Benchmark for Li2MnSiO4 (Pmn21)

Volume
- expt.: 10.52 Å³/atom (295 K, diffraction)
- calculated, PBE+U: 10.88 Å³/atom
- calculated, r2SCAN+U: 10.47 Å³/atom
- calculated, GGA-PBE: 10.77 Å³/atom
- calculated, r²SCAN: 10.43 Å³/atom
- calculated, HSE: 10.49 Å³/atom

Néel temperature
- expt.: 12 K (from the magnetic susceptibility, on a powder)
- calculated, r2SCAN+U: 7.4 K